Simulation summary

orthorhombic ordered WSi0.75Ge1.25 [Imm2] by PBEsol → incompressibility 206 GPa
KrCl2 [P42/mnm] by r²SCAN+rVV10 (remark: doubtful) → hole effective mass mh* harmonically averaged over directions 7.744 m₀
orthorhombic ordered BaSe0.75Te0.25 [Pmmm] by HSE06 → computed Eg^dir 2.614 eV
rhombohedral Sc2YAlO6 [R-3] by HSE06 → computed band gap 6.14 eV
trigonal Cd3Mg3S2Se4 [P-3m1] by r²SCAN → ΘD (elastic) 335.6 K
orthorhombic Sr2PbGeO4 [Pmm2] by HSE06 (remark: doubtful: it includes the strain energy of another functional's geometry) → ΔH_mix relative to SrGeO2 (Pmmn) and SrPbO2 (Pmmn) -0.480 meV/atom
MnRu3Ga2 [P-3m1] by PBEsol → lowest Γ-point phonon frequency excluding acoustic modes (imaginary reported as negative) 150.1 cm⁻¹
monoclinic Y6Ge3Se2S [C2/m], +1.5% isotropic strain within the (001) plane by PBEsol → N(E) within ~0.4 eV of EF 0.280 states/eV per atom, strain energy 3.894 meV/atom, average in-plane stress (tensile positive) 1.769 GPa
cubic HfRhNiSn [F-43m] by r²SCAN → lowest Γ-point phonon frequency excluding acoustic modes (imaginary reported as negative) 71.31 cm⁻¹
TaMoIr2 [I-4m2] by HSE06 → computed band gap 0.00 eV
tetragonal AlCo2Ni [P4/mmm] by rVV10 → average volume per atom 11.6 Å³ per atom
cubic Pd7Al [Fm-3m] by vdW-DF3-opt1 → ΔHf -0.32 eV per atom
Cs2MgI2Cl2 [I4/mmm] by DD-PBE0+SOC → computed band gap 5.45 eV
cubic WN [Pm-3m], -2% isotropic strain within the (001) plane by OFR2 → average volume per atom 11.1 Å³ per atom [experiment: unstrained WN (P-6m2): volume 10.23 Å³/atom (diffraction)]
D022 VNi3 [I4/mmm], +1.6% uniaxial strain along [001] by LDA → N(E) within ~0.2 eV of EF 0.665 states/eV per atom, mean Fermi speed 2.795 10⁵ m/s, strain energy 2.063 meV/atom, σ (uniaxial, tension positive) 3.745 GPa
Mg2Y6Ga3Si [I4mm], -0.8% biaxial strain in the (001) plane by MACE-MPA-0 (machine-learned potential) → lowest Γ-point phonon frequency excluding acoustic modes (imaginary reported as negative) 61.57 cm⁻¹
orthorhombic Ga4NSb3 [Pmm2] by HSE06 → lowest Γ-point phonon frequency excluding acoustic modes (imaginary reported as negative) -89.57 cm⁻¹
rhombohedral ordered Ga0.5Al0.5P [R-3m] by PBEsol (remark: without LO-TO splitting) → top zone-centre optical mode 463 cm⁻¹
tetragonal ordered Sr0.8Ba0.2Te [I4/mmm] by r²SCAN → density 4.785 g cm⁻³, mean distance to the closest neighbouring atom 3.349 Å, lattice parameter along the a axis 4.802 Å, cell length c 33.88 Å, average Te-site bond length (6 nearest neighbors) 3.393 Å
tetragonal BeAgAuGeO4 [I-4] by r²SCAN+D3(BJ)-ATM → ΔHf -1.31 eV per atom
ScInSe2 [P63/mmc] by HSE06 → lowest Γ-point phonon frequency excluding acoustic modes (imaginary reported as negative) 36.10 cm⁻¹
orthorhombic Au2SiS3 [Cmc2_1] by PBEsol → average volume per atom 23.1 Å³ per atom
orthorhombic InGaAl3N5 [Imm2] by PET-OMat-S (machine-learned potential) → ΔHf -0.92 eV per atom
zinc-blende BeSe, +1% isotropic strain within the (001) plane by HSE06 → computed Eg^dir 5.240 eV [experiment: unstrained BeSe (zincblende, F-43m): smallest direct gap 5.5 eV (direct gap at zone centre)]
SrLu2Se4 [Fd-3m] by PBEsol → ΔHf -1.79 eV per atom
tetragonal Al2BP3 [I-4m2], +2.25% [110]/[001] shear strain by r²SCAN → strain energy 2.146 meV/atom, shear stress component 1.758 GPa
tetragonal YPt2Cu [P4/mmm] by HISS → average volume per atom 16.6 Å³ per atom
InGa3Te3S [P3m1], -2% biaxial strain in the (0001) plane by r²SCAN+D3(BJ) → strain energy 7.486 meV/atom, average in-plane stress (tensile positive) -2.106 GPa
AuSn2In [P4/mmm] by PET-OMAD-S (machine-learned potential) (remark: without LO-TO splitting) → top zone-centre optical mode 120 cm⁻¹
tetragonal TiAgZnSn [P4mm] by GAM → average volume per atom 18.6 Å³ per atom
rhombohedral Nb2AlN [R-3m] by HSE06 (remark: without LO-TO splitting) → top zone-centre optical mode 599 cm⁻¹
cubic Rb2AgIrF6 [Fm-3m] by HSE06 → computed band gap 3.62 eV